Calculations on beta-AgMgSb (P4/nmm, tetragonal) with PBEsol (remark: without LO-TO splitting) yield a highest-frequency Γ mode without LO–TO splitting of 216 cm^-1. Calculations on AgLaCu (P4/nmm) with HSE06 (remark: without LO-TO splitting) yield a highest-frequency Γ mode without LO–TO splitting of 125 cm^-1. Calculations on zinc-blende BP with PBEsol (remark: without LO-TO splitting) yield a highest-frequency Γ mode without LO–TO splitting of 810 cm^-1. When it is measured, the highest zone-centre phonon is 794 cm⁻¹ (zinc blende, 300 K, Raman scattering). With PET-MAD-S 1.6 (machine-learned potential), we obtain for BiNa4K2As (Pmm2, orthorhombic) (remark: without LO-TO splitting) a highest-frequency Γ mode without LO–TO splitting of 204 cm^-1. With PBEsol, we obtain for SrGeNb2O8 (C2/m, monoclinic) (under biaxial strain of -3% in the (001) plane, other dimensions fixed) (remark: without LO-TO splitting) a highest-frequency Γ mode without LO–TO splitting of 898 cm^-1. With HISS, we obtain for NiAs-type TiSe ((11-20) plane strained biaxially by -2%) (remark: without LO-TO splitting) a highest-frequency Γ mode without LO–TO splitting of 314 cm^-1. With HISS+SOC, we obtain for Ta3In (P4/mmm) (remark: without LO-TO splitting) a highest-frequency Γ mode without LO–TO splitting of 192 cm^-1. Calculations on AlGa3NSb3 (Cm, monoclinic) with MACE-MPA-0 (machine-learned potential) (remark: without LO-TO splitting) yield a highest-frequency Γ mode without LO–TO splitting of 563 cm^-1. Calculations on Al3GaP2As2 (Amm2, orthorhombic) (P = 4 GPa) with PBEsol (remark: without LO-TO splitting) yield a highest-frequency Γ mode without LO–TO splitting of 446 cm^-1. With r2SCAN, we obtain for Ruddlesden-Popper Sr2TiO4 (I4/mmm) (+2.25% shear strain between [001] and [110]) (remark: without LO-TO splitting) a highest-frequency Γ mode without LO–TO splitting of 563 cm^-1. Experiment gives unstrained Sr2TiO4 (I4/mmm) a highest zone-centre phonon of 578 cm⁻¹ (powder, Raman). Calculations on CuC2N3 (Cmcm, orthorhombic) with rVV10 (remark: without LO-TO splitting) yield a highest-frequency Γ mode without LO–TO splitting of 2362 cm^-1. In the lab, it shows a highest zone-centre phonon of 2294 cm⁻¹ (powder, Raman and infrared spectroscopy). Calculations on GaInSe2I2 (Cm, monoclinic) ((010) plane strained biaxially by -1.5%) with rVV10 (remark: without LO-TO splitting) yield a highest-frequency Γ mode without LO–TO splitting of 237 cm^-1.